{"formula": "InN (indium nitride)", "xc": "RPBE", "elastic constant C33 [GPa]": 194, "elastic constant C44 [GPa]": 46.7, "elastic constant C66 [GPa]": 53.0, "experiment": "InN (P63mc): C33 265 GPa (film, grazing-incidence inelastic x-ray scattering), C44 55 GPa (film, grazing-incidence inelastic x-ray scattering), C66 58 GPa (film, grazing-incidence inelastic x-ray scattering)"}
{"formula": "AlB2-type tantalum diboride", "sg": "#191", "xc": "hybrid DFT (HSE06)", "volume [Å³ per atom]": 9.1, "experiment": "volume 8.90 Å³/atom (diffraction)"}
{"formula": "α-MnS", "sg": "Fm-3m", "case": "on the r2SCAN structure", "xc": "r²SCAN with its own U and V", "spin moment of Mn [μB]": 4.51, "experiment": "ordered moment 5 μB (α, for Mn, 4.2 K)"}
{"formula": "BiClO₂Pb", "sg": "#63", "xc": "PBE0", "volume [Å³ per atom]": 19.8, "experiment": "volume 19.49 Å³/atom (diffraction)"}
{"formula": "SmScO3", "sg": "Pnma", "xc": "DFT (r2SCAN)", "formation energy [eV per atom]": -3.83}
{"formula": "CsLaO₁₂P₄", "sg": "#4", "xc": "optB88-vdW", "lattice constant a [Å]": 7.255, "lattice constant b [Å]": 9.332, "lattice constant c [Å]": 8.849, "cell angle β [degrees]": 99.37}
{"formula": "chalcopyrite manganese germanium diarsenide", "xc": "rVV10", "remark": "in its own antiferromagnetic order", "magnetic moment [μB per atom]": 0.00}
{"formula": "stephanite (Ag₅S₄Sb)", "xc": "hybrid DFT (HSE06)", "lattice constant a [Å]": 7.766, "lattice constant b [Å]": 12.533, "lattice constant c [Å]": 9.020, "experiment": "a = 7.833, b = 12.458, c = 8.527 Å (single crystal, 293 K, single-crystal X-ray diffraction, on the paper's own axes)"}
{"formula": "zinc-blende CuCl", "sg": "F-43m", "xc": "DFT (PBEsol)", "remark": "without LO-TO splitting", "highest zone-center phonon [cm⁻¹]": 168, "experiment": "highest zone-centre phonon 173 cm⁻¹ (single crystal, 80 K, Raman)"}
{"formula": "rocksalt lutetium nitride", "xc": "rVV10", "volume [Å³ per atom]": 13.8, "experiment": "volume 13.53 Å³/atom (diffraction)"}
{"formula": "PbO", "sg": "P4/nmm", "xc": "PBE+D3", "static dielectric constant": 17.1, "experiment": "static permittivity 25.9 (tetragonal, 298 K)"}
{"formula": "Y₃Ga₅O₁₂ garnet", "xc": "MS2", "volume [Å³ per atom]": 11.6, "experiment": "volume 11.55 Å³/atom (diffraction)"}